| compound | space group | method | result | experiment |
|---|---|---|---|---|
| Cs2HgSn3Se8 | P212121 | LDA | length of lattice vector a 7.795 Å; cell length b 12.151 Å; c 18.151 Å | a = 7.92, b = 12.666, c = 18.538 Å (293 K, diffraction, on the paper's own axes) |
| RbInS2 | C2/c, monoclinic | r2SCAN+D4 | length of lattice vector a 11.123 Å; cell length b 11.123 Å; c 15.641 Å; lattice parameter β 100.36 deg | a = 11.065, b = 11.064, c = 15.58 Å (single crystal, 153 K, single-crystal X-ray diffraction, on the paper's own axes) |
| La4InSbS9 | P41212 | LDA | length of lattice vector a 10.067 Å; c 27.846 Å | a = 10.273, c = 28.312 Å (293 K, diffraction) |
| Heusler Co2MnSn | - | PBE | length of lattice vector a 5.987 Å | a = 5.989 Å (L2_1 (Heusler)) |
| Heusler Pd2TiIn | - | r2SCANh | length of lattice vector a 6.392 Å | a = 6.365 Å |
| lacunar spinel GaNb4S8 | - | HSE06 | length of lattice vector a 9.986 Å | a = 9.985 Å (293 K, diffraction) |
| rhombohedral LaAlO3 | - | r2SCAN+D3 | length of lattice vector a 5.350 Å; c 13.069 Å | a = 3.79 Å (pseudo-cubic perovskite, single crystal, pseudo-cubic lattice parameter) |
| Th3Si2 | P4/mbm, tetragonal | PBE | length of lattice vector a 7.846 Å; c 4.165 Å | a = 7.835, c = 4.154 Å (tetragonal) |
| Heusler Ni2TiIn | - | rVV10 | length of lattice vector a 6.153 Å | a = 6.099 Å (Cu2MnAl type) |
| olivine-type Cd2GeO4 | Pnma, orthorhombic | PBE0 | length of lattice vector a 11.221 Å; cell length b 6.599 Å; c 5.215 Å | a = 11.12, b = 6.57, c = 5.19 Å (diffraction, on the paper's own axes) |
| GdRh2Si2 | I4/mmm | rVV10 | length of lattice vector a 4.100 Å; c 10.083 Å | a = 4.042, c = 9.986 Å (ThCr2Si2-type tetragonal, powder X-ray diffraction) |
| tetragonal Ta5Si3 | - | HSE06+D3 | length of lattice vector a 6.430 Å; c 11.727 Å | a = 9.88 Å (T1, tetragonal) |